According to G0W0 from r²SCAN, ZrBr2 (P63/mmc) has an electrons' onset of fast impact ionisation by G0W0 of 3.3 eV, a calculated band gap by G0W0, as the ionisation rates use it of 1.22 eV, a holes' onset of fast impact ionisation by G0W0 of 5.6 eV and a lifetime of electrons 15 eV above the conduction bottom by G0W0 of 0.51 fs. At the r2SCAN level, KBaYMoO6 (F-43m, no. 216) shows a net moment of 0.00 μB/atom. At the r2SCAN level, cubic BSb shows a calculated Kane energy of the transition across the least direct gap of 13.96 eV. According to PBEsol, the titanium cobalt boride TiCoB (Cmcm, no. 63) has an energy of formation of -0.63 eV/atom. At the r2SCAN level, the (1 0 9) surface plane of Zr-Ru-Os compound Zr6RuOs2 (I4/mmm, no. 139) shows a surface energy of 1.83 J/m2. According to r2SCAN, the lithium nickel rhodium hydride LiNi6RhH10 (Cmmm, no. 65) (remark: the magnetic order is undecided) has a net moment of 0.04 μB/atom. Experimentally, Ba2FeWO6 (I4/m) has an ordered moment of 3.49 μB (for Fe, 10 K, neutron powder diffraction). At the r²SCAN+U level, Ba2FeWO6 (I4/mmm) shows a largest atomic moment of 3.45 μB, a magnetisation of 0.00 T and a lead of parallel spins over the best other order of -9 meV per magnetic atom. At the r2SCAN level, Ag2ZnO2 (C2/c) shows an energy of formation of -0.65 eV/atom. At the r2SCAN level, WFe2Zn (Fm-3m) (no spin) shows a density of 12.42 g/cm³, a cohesive energy of 4.45 eV/atom and a states at Fermi level of 0.021 per eV per atom. At the HSE06 level, alpha-ZrMo2O8 shows a calculated band gap of 4.49 eV. At the the Boltzmann equation for a metal (r²SCAN, scaled by Ziman's formula, with PBEsol's spin-orbit correction) level, the yttrium thorium nitride Y3ThN4 (Pm-3m, no. 221) (spin-orbit: if heavy) shows a phonon-limited resistivity at 77 K by Ziman's formula in r2SCAN, with any correction for spin-orbit coupling of 0.90 μΩ cm. According to r2SCAN, RuBe3 (I4mm) has a volume of 9.3 Å³/atom. According to r2SCAN, AlB2-type HfB2 has a net moment of 0.00 μB/atom. At the r²SCAN+rVV10 level, AgAlGeO4 (I-4, no. 82) shows a calculated band gap of 2.02 eV. According to r²SCAN+rVV10, Ba3La2Ge2Te4 (R3m) has a ratio of the second-greatest to the greatest of the three principal plasma energies of 1, a share of sunlight that a flat surface absorbs of 67 %, a transmittance of daylight through a film 200 nm thick of 1 %, a plasmonic quality −ε1/ε2 at 555 nm of 0.00, a reflectance at 555 nm of 23 % and a contrast of the reflectance between polarisations at 555 nm of 3 points. At the r2SCAN level, the (10-10) surface plane of magnesium tantalum nitride MgTaN2 (P63/mmc, no. 194) shows a work function of 3.53 eV.